Calculations on Al2AgCuMg2 (C2/m, No. 12) with HISS yield a theoretical electronic band gap of 0.00 eV. Calculations on Ag3ScIn2Se6 (C2/m) with HSE06 yield an average distance d_avg from Sc to the 6 nearest atoms of 2.726 Å and an average distance d_avg from In to the 6 nearest atoms of 2.752 Å. Calculations on SnCu5 (P2/m, No. 10) with BEEF-vdW yield an average volume per atom of 14.1 Å³ per atom. Calculations on Ca2Mg3Pd2 (C2/m) with r²SCAN (remark: without LO-TO splitting) yield a top zone-centre optical mode of 272 cm⁻¹. Calculations on GaMn2Ti (Fm-3m, No. 225) with LDA yield an average volume per atom of 12.2 Å³ per atom. Calculations on Cu2Sr2SSeF2 (P4mm, No. 99) with PBEsol+D3(BJ) yield a theoretical smallest valence-to-conduction band gap at the same k-point of 1.311 eV. With Tersoff (force field), we obtain for SiGe (P3m1, No. 156) (at 6 GPa) (remark: without LO-TO splitting) a top zone-centre optical mode of 483 cm⁻¹. In the lab, Si0.5Ge0.5 (diamond-type random alloy, Fd-3m) shows a highest zone-centre phonon of 490 cm⁻¹ (film, 300 K, Raman scattering). With HISS, we obtain for CuAg2Pt (Cmmm, No. 65) (on the lattice of PtPd2Cu) a N(E) within ~0.2 eV of E_F of 0.234 states/eV per atom and a Fermi velocity averaged over the Fermi surface of 10.58 10⁵ m/s. Calculations on InLiTe2 (P-3m1, No. 164) (+1.5% uniaxial strain along [11-20], other dimensions held) with HSE06 (remark: without LO-TO splitting) yield a top zone-centre optical mode of 237 cm⁻¹. With PBEsol, we obtain for LuYO4 (Cm) a theoretical electronic band gap of 3.74 eV. With r²SCAN, we obtain for Cs3O4F (I4/mmm, No. 139) a formation energy per atom of -1.31 eV per atom. With r²SCAN, we obtain for LaCd5 (P6/mmm) (on the lattice of LaAg5) a N(E) within ~0.2 eV of E_F of 0.377 states/eV per atom, a Drude plasma energy ħω_p averaged over directions of 4.128 eV, a ħω_p,ab of 3.863 eV, a ħω_p,c of 4.612 eV, a ⟨ρλ⟩ (orientational average) of 18.82 10⁻¹⁶ Ω m² and a basal-plane ρλ of 21.34 10⁻¹⁶ Ω m².